IrPtCo6Si4 [Pm], +1% biaxial strain in the (001) plane by GGA-PBEsol => magnetic moment 0.21 μ_B/atom
FeGaI6 [Cm], at 2 GPa by PBEsol+SOC => magnetic moment 0.61 μ_B/atom
HfVO4 [P-421m] by TPSS => magnetic moment 0.17 μ_B/atom
RhSeSO8 [Cm] by B3LYP => magnetic moment 0.09 μ_B/atom
K2BaMnV2O8 [P-3m1], +1% biaxial strain in the (11-20) plane by EV93 => magnetic moment 0.36 μ_B/atom
WRh2Co [Ama2] by AM05 => magnetic moment 0.13 μ_B/atom
Ca2NiN2 [I4/mmm], +2.4% shear strain between [001] and [110] by HSE06 => magnetic moment 0.00 μ_B/atom
FePt2Ni [P4/mmm], +1% uniaxial strain along [100], other dimensions held by GGA-PBEsol => magnetic moment 1.17 μ_B/atom
Fe3Co4Sn [P4/mmm] by TM => magnetic moment 1.85 μ_B/atom
TiCo5 [F-43m] by LAK (remark: doubtful) => magnetic moment 1.36 μ_B/atom
URhAl [P-62m], +2.25% uniaxial strain along [0001], other dimensions held by optB88-vdW => magnetic moment 0.65 μ_B/atom [measured: unstrained URhAl (P-62m): saturation moment per atom = 0.35 μB (single crystal, 2 K, SQUID magnetometry)]
CoAg4Cu5 [P3m1] by LDA => magnetic moment 0.00 μ_B/atom